YMn2Ge2 (I4/mmm): calculated and measured properties

### Density
| source | value | notes |
|---|---|---|
| r2SCAN+rVV10 | 6.4 g/cm³ | calculated |
| PBEsol | 7.096 g/cm³ | calculated |
| r2SCAN | 6.31 g/cm³ | calculated |
| experiment | 6.63 g/cm³ | ThCr2Si2 type, powder, 293 K, from lattice constants, neutron diffraction |

### Lattice constant c
| source | value | notes |
|---|---|---|
| PBEsol | 10.66 Å | calculated |
| r2SCAN | 10.98 Å | calculated |
| experiment | 10.85 Å | 293 K, neutron powder diffraction |

### Lattice constant a
| source | value | notes |
|---|---|---|
| r2SCAN | 4.082 Å | calculated |
| PBEsol | 3.885 Å | calculated |
| experiment | 3.984 Å | ThCr2Si2 type, powder, 293 K, neutron diffraction |